compound & space group & system & method & remark & highest-frequency Γ mode without LO–TO splitting [cm⁻¹] & experiment \\
\hline
Pt1 S2 Se2 Sn1 & #10 & - & rev-vdW-DF2 & without LO-TO splitting & 298 & - \\
Sr2HfPbO6 & Fm-3m & - & MACE-MPA-0 (machine-learned potential) & without LO-TO splitting & 775 & - \\
TiC (titanium monocarbide) & #225 & lattice fixed to that of HfC & DFT-PBEsol & without LO-TO splitting & 326 & - \\
ordered CsCl0.8I0.2 & #123 & - & PET-MAD-S 1.6 (machine-learned potential) & without LO-TO splitting & 154 & - \\
ordered Sn0.25Si0.25Ge0.5 & #156 & +1% (0001) biaxial strain & DFT-PBE & without LO-TO splitting & 339 & - \\
C2 Ge2 Si3 Sn1 & #6 & - & PET-MAD-S 1.6 (machine-learned potential) & without LO-TO splitting & 814 & - \\
CuAu-ordered copper indium sulfide & - & under uniaxial strain of -1% in the [100] direction & PET-OMAD-S (machine-learned potential) & without LO-TO splitting & 300 & unstrained CuInS2 (I-42d): highest zone-centre phonon 328 cm⁻¹ (infrared spectroscopy) \\
Al2 Hf3 Ni1 Ti3 & #38 & - & MACE-MPA-0 (machine-learned potential) & without LO-TO splitting & 280 & - \\
tetragonal germania & - & -1.5% (001) biaxial strain & DFT-PBE & without LO-TO splitting & 813 & unstrained GeO2 (rutile, P42/mnm): highest zone-centre phonon 870 cm⁻¹ (single crystal, nonpolarized backscattering Raman) \\
ordered AlAs0.5Sb0.5 & #160 & (10-10)-plane biaxial strain: +2.4%, cell clamped out of plane & MACE-MPA-0+D3(BJ) (machine-learned potential) & without LO-TO splitting & 323 & - \\
chalcopyrite copper gallium selenide & - & under uniaxial strain of +1% in the [110] direction & MACE-MPA-0 (machine-learned potential) & without LO-TO splitting & 221 & unstrained CuGaSe2 (I-42d): highest zone-centre phonon 257 cm⁻¹ (polarised infrared reflectivity) \\
Sn2Ge3Si3 & Cm & - & PET-MAD-S 1.6 (machine-learned potential) & without LO-TO splitting & 454 & - \\
Cd2Zn2S3Se & P3m1 & -3% biaxial strain in the (0001) plane & DFT-PBEsol & without LO-TO splitting & 344 & - \\
O6 Pb1 Sr1 Ti2 & #38 & - & SevenNet-l3i5 (machine-learned potential) & without LO-TO splitting & 688 & - \\
B1 Ga1 P2 & #156 & - & vdW-DF-C09 & without LO-TO splitting & 708 & - \\
In2SbBr & Cm & - & PBE+D3(BJ) & without LO-TO splitting & 173 & - \\